DFT results

Calculations on BaGa2Te4 (P4/nbm, #125) with DFT-LDA yield a bulk modulus of 28 GPa.
Calculations on Nb6RhGa (Pm-3, #200) with PET-OMat-S (machine-learned potential) yield a bulk modulus of 168 GPa.
With GGA-PBEsol, we obtain for V2AgPd5 (I4/mmm, #139) (with the lattice vectors of V2NiPd5) a lowest optical phonon at the zone centre (negative if imaginary) of 68.04 cm⁻¹.
Calculations on SeO2 (Pmc21) (+2% uniaxial strain along [010]) with HSE06+D3 yield a longest distance from O to its first shell of neighbours of 1.793 Å.
Calculations on Cs2RbGaF6 (R-3, #148) with GGA-PBEsol yield a volume of 19 Å³/atom.
With LDA (VWN)+SOC, we obtain for NbRu2 (Fd-3m, #227) a calculated band gap of 0.0 eV.
Calculations on P2Se (P21/m, #11) (-1.5% biaxial strain parallel to (001)) with r2SCAN+D3(BJ) (remark: without LO-TO splitting) yield a highest zone-center phonon frequency of 472 cm-1.
Calculations on K2Li2SSe (P4mm) with PET-OMat-S (machine-learned potential) yield a bulk modulus of 25 GPa.
With HISS, we obtain for V2Ru3 (I4/mmm, #139) a calculated band gap of 0.0 eV.
With HSE06 hybrid DFT, we obtain for Ba2YZrO6 (C2/m, #12) (biaxially strained by +2.4% in the (001) plane, cell otherwise fixed) a density of states within about 0.2 eV of the Fermi level of 0.642 states/eV per atom, an energy relative to the unstrained cell of 14.21 meV/atom and a mean in-plane stress, positive in tension of 5.877 GPa.
Calculations on MnCo (Pmma) with r2SCAN meta-GGA (remark: without LO-TO splitting) yield a highest zone-center phonon frequency of 322 cm-1.
With DFT-LDA, we obtain for CaSn (Cmcm) a lowest optical phonon at the zone centre (negative if imaginary) of 55.94 cm⁻¹.
With GGA-PBEsol, we obtain for ZnTe (F-43m) a volume of 28 Å³/atom. Experiment gives it a volume of 28.22 Å³/atom (diffraction).
With PBEsol+D3(BJ), we obtain for CaMgIn4O8 (Pm, #6) (remark: doubtful: it relaxed to a cell whose proportions differ from the given one's by over 8%) a hole mass (harmonic mean over directions) of 2.916 m_e and an energy of mixing from CaIn2O4 and MgIn2O4 in the P21/m structure of 35.70 meV/atom.
Calculations on Rb2K2Na4Se3S (I4mm, #107) with r2SCAN+D4 (remark: doubtful: it includes the strain energy of another functional's geometry) yield an energy of mixing from RbKNa2Se2 and RbKNa2S2 in the P4mm structure of 3.658 meV/atom.
With r2SCAN meta-GGA, we obtain for Pt4SiGe3 (Cm, #8) a volume of 17 Å³/atom.